First-principles data

[HSE] tetragonal ordered Cd0.6Hg0.4Se (I-4m2, no. 119), -1% uniaxial strain along [100]: cell volume per atom = 29 Å³/atom
[GFN1-xTB (tight binding)] trigonal C6PbSi5 (P31m, no. 157): cell volume per atom = 12 Å³/atom
[HISS] orthorhombic AlMo2Rh (Cmmm, no. 65): cell volume per atom = 14 Å³/atom
[r²SCAN] tetragonal Cl5NbRb2Se (I4mm, no. 107): cell volume per atom = 29 Å³/atom
[optB88-vdW] tetragonal ordered Mg0.5Cd0.5Se (P-4m2, no. 115): cell volume per atom = 28 Å³/atom
[r²SCAN] TiSi3C4 (P3m1), +2.4% uniaxial strain along [1-100]: cell volume per atom = 11 Å³/atom
[HISS] SrGa3Si (I4mm): cell volume per atom = 21 Å³/atom
[PET-OMat-S (machine-learned potential)] InAsS (P21/m): cell volume per atom = 23 Å³/atom
[r²SCAN] rhombohedral sodium lanthanum disulfide (R-3m, no. 166): cell volume per atom = 26 Å³/atom
[PET-MAD-S 1.6 (machine-learned potential)] monoclinic CaLiLuS3 (C2/m, no. 12): cell volume per atom = 21 Å³/atom
[vdW-DF3-opt2] monoclinic AsClSe (P2_1/m, no. 11): cell volume per atom = 24 Å³/atom
[vdW-DF-C09] monoclinic Ag2BiTe4Y (P2/m, no. 10): cell volume per atom = 29 Å³/atom
[HSE] tetragonal Cd2CuGaSe4 (I-4, no. 82): cell volume per atom = 25 Å³/atom
[mBEEF] hexagonal STi2 (P6_3/mmc, no. 194): cell volume per atom = 16 Å³/atom [measured: STi2 (Pnnm): volume 14.72 Å³/atom (diffraction)]
[r²SCAN] Ti4Ta4SiGe3 (Amm2): cell volume per atom = 17 Å³/atom
[r²SCAN] tetragonal AuCoOSr2 (P4/mmm, no. 123): cell volume per atom = 21 Å³/atom
[CHGNet 0.3.0+D3(BJ) (machine-learned potential)] rhombohedral zirconium(IV) selenide (R-3m, no. 166), at 3 GPa: cell volume per atom = 23 Å³/atom
[MS-B86bl] Cs2MgPbS4 (I-42m): cell volume per atom = 33 Å³/atom
[HSEsol] tetragonal CaGaSr (P4/nmm, no. 129): cell volume per atom = 33 Å³/atom
[DFT-LDA] tetragonal As2CuGa3Se2 (P-4m2, no. 115), at 3 GPa: cell volume per atom = 21 Å³/atom
[HSE] tetragonal AgCuY (I4mm, no. 107): cell volume per atom = 20 Å³/atom
[r²SCAN] rhombohedral O8PSr3V (R3m, no. 160), at 2.5 GPa: cell volume per atom = 13 Å³/atom
[r²SCAN] rhombohedral In2NSb (R3m, no. 160): cell volume per atom = 24 Å³/atom
[PET-OMat-S (machine-learned potential)] rhombohedral AgCl6Na2Tl (R3, no. 146): cell volume per atom = 26 Å³/atom